Formula & Space group & expt. & Method & Volume [Å³ per atom] \\
\hline
BaPdZnIn & R3m & - & DFT (r2SCAN) & 27 \\
Au8Zn2Si & Immm & - & DFT (r2SCAN) & 17 \\
CrKRb$_2$H$_6$ & Fm-3m & - & DFT (r2SCAN) & 16 \\
LaSr$_8$ & I4/mmm & - & DFT (r2SCAN) & 54 \\
Ni$_3$GeTe$_2$ & P6$_3$/mmc & - & r²SCAN+rVV10 & 18 \\
Sn$_3$Ni$_{12}$Ta & P4/mmm & - & DFT (r2SCAN) & 12 \\
YTeCl & Pmmn & - & r²SCAN+rVV10 & 33 \\
GaMg$_{14}$Si & P-6m2 & - & DFT (r2SCAN) & 21 \\
Ga$_3$Mg$_3$Sc$_2$ & Pm & - & DFT (r2SCAN) & 19 \\
Nb$_3$SI$_7$ & P2$_1$/c & - & r²SCAN+rVV10 & 34 \\
C$_4$S$_6$ & P2$_1$/c & volume 19.62 Å³/atom (293 K, diffraction) & r²SCAN+rVV10 & 19 \\
Ga$_5$Rh$_6$Ge & Cmmm & - & DFT (r2SCAN) & 14 \\